Simulation summary

1. Al1 In1 N2 (Pmc21): HSE06@PBE computed band gap 2.62 eV; vs observed: Al0.5In0.5N (alloy, wurtzite, P63mc): optical gap = 2.56 eV (film, sputtered on sapphire, degenerate n-type 10^20-10^21 cm-3, Burstein-Moss shifted)
2. Be2Co4GaGe (R-3m), (11-20) surface, 9.6 Å film: GGA-PBEsol computed band gap 0.00 eV
3. Ga3 In1 S1 Se3 (P3m1), Cd-on-In substitution (CdIn), 1 in 4: PBE+D3 (remark: doubtful: it includes the strain energy of another functional's geometry) substitution energy 0.81 eV
4. NaH (Fm-3m): GGA-PBE computed band gap 3.76 eV
5. InGa3Sb4 (P-43m): WC formation energy -0.10 eV per atom
6. Al1 Ga1 N2 (P3m1), neutral Ga antisite on the N site (GaN) (next to 3 Al and 1 Ga), 36-atom cell: GGA-PBEsol net spin moment of the cell 2 μB, largest spin moment on one atom 0.234 μB
7. C7 Ge1 (P-43m), Si-on-Ge substitution (SiGe), 1 in 8: r²SCAN lattice constant a 3.847 Å, mean distance from the doped site to its 4 nearest neighbours 1.757 Å, change in volume per atom -0.518 %
8. rock-salt SrO (Fm-3m), (001) surface, 15.4 Å film: HSE06@PBE computed band gap 3.84 eV; vs observed: bulk SrO (Fm-3m): band gap = 5.8 eV
9. marcasite ruthenium diphosphide: CHGNet 0.3.0 (machine-learned potential) volume 15.0 Å³ per atom; vs observed: volume = 14.42 Å³/atom (diffraction)
10. Ba2 Hg3 Sr1 (P-3m1): GGA-PBEsol resistivity times mean free path, ρλ (along c) 16.19 10⁻¹⁶ Ω m², energy of mixing from SrHg and BaHg in the Pm-3m structure 3.442 meV/atom
11. Ag3 Li1 (P63/mmc), neutral Li vacancy (VLi), under +3% of biaxial strain in the (0001) plane, 24-atom cell, Ag-rich: r²SCAN (remark: doubtful: it includes the strain energy of another functional's geometry) formation energy 0.92 eV
12. C2 Si1 Ta1 (11-20) (R3m), 6.4 Å film: GGA-PBE surface energy 1.79 J/m²
13. strontium chloride (100) (Pnnm), 9.9 Å film: r2SCAN+D3(BJ)-ATM computed smallest direct gap 5.783 eV; vs observed: bulk SrCl2 (Fm-3m): band gap = 7.5 eV
14. Li3 Se1 Te2 Tl1 (P4/mmm): GGA-PBEsol volume 27.9 Å³ per atom
15. Se2 Ta1 Te2 W1 (P3m1), under +2% of biaxial strain in the (0001) plane: LDA (remark: doubtful) density of states within about 0.4 eV of the Fermi level 0.413 states/eV per atom
16. As1 Cl1 Lu1 Tl1 (R3m): SevenNet-0+D3(BJ) (machine-learned potential) shear modulus (Hill average) 13.86 GPa, Young's modulus (Hill average) 36.81 GPa, elastic constant C11 61.04 GPa, elastic constant C12 25.70 GPa, elastic constant C13 24.94 GPa, elastic constant C33 49.94 GPa
17. monoclinic yttrium oxide (100) (C2/m), 11.3 Å film: GGA-PBEsol computed band gap 3.57 eV; vs observed: bulk Y2O3 (Ia-3): band gap = 5.6 eV (approximate)
18. PbGeS3, sheet: HSE06 electron affinity 3.26 eV
19. Ti2FeCoO6 (R3): MACE-MPA-0 (machine-learned potential) energy of mixing from TiFeO3 and TiCoO3 in the R-3 structure 5.629 meV/atom
20. As2 In4 P1 Sb1 (R3m), neutral P antisite on the Sb site (PSb), 32-atom cell, from the pure elements: PBE+D3(BJ) (remark: doubtful: it includes the strain energy of another functional's geometry) formation energy -0.45 eV
21. In3P2Sb (Imm2), (010) surface, 12.9 Å film: r2SCAN+D3(BJ) electron affinity 3.97 eV
22. Hf2 N3 Zr2 (R3m), neutral Hf vacancy (VHf) (3-fold site), under -0.8% of biaxial strain in the (0001) plane (on the ordered crystal's own axes), 28-atom cell, from the pure elements: GGA-PBE formation energy 2.65 eV
23. Ba2 Hf1 O12 Sr2 Zr3 (P4mm): LDA (remark: doubtful: it includes the strain energy of another functional's geometry) energy of mixing from BaSrHf2O6 and BaSrZr2O6 in the P4/mmm structure 0.112 meV/atom
24. 3C-SiC (F-43m), neutral C-on-Si antisite, 54-atom cell: HSE06@PBE computed widest gap near the Fermi level 2.248 eV, computed gap between filled and empty levels 2.248 eV; vs observed: undoped SiC (3C, F-43m): band gap = 2.2 eV (298 K)
25. Ga1 In1 Se2 (P63mc), two-dimensional crystal, 3 layers: PBE+D3(BJ) (remark: doubtful) ionization energy 5.17 eV
26. lithium hafnate (100) (C2/m), 4.7 Å film: GGA-PBEsol electron affinity 1.85 eV
27. Ge4 Se3 Sn2 Te3 (Cm): r²SCAN computed smallest direct gap 0.380 eV
28. Ge1 In1 O7 Sc1 Si1 (P1): LDA electron effective mass 0.46 electron masses
29. Co1 Pd1, (11-20)-oriented film, about 8 Å thick, with Fe for the outermost Pd: GGA-PBEsol density of states within about 0.2 eV of the Fermi level 1.091 states/eV per atom, spin polarisation near the Fermi level -73.61 %, largest spin moment on one atom 3.009 μB
30. Li2 Nb1 O6 Ta1 (R3): MACE-MPA-0+D3(BJ) (machine-learned potential) elastic Debye temperature 535.5 K
31. Co1 Cu1 (P-6m2): SevenNet-0 (machine-learned potential) shear modulus (Hill average) 48.11 GPa, Young's modulus (Hill average) 129.8 GPa, elastic constant C11 226.9 GPa, elastic constant C12 132.0 GPa, elastic constant C13 85.81 GPa, elastic constant C33 231.3 GPa
32. Cd3 Se2 Te2 Zn1 (Cm): GGA-PBE formation energy -0.53 eV per atom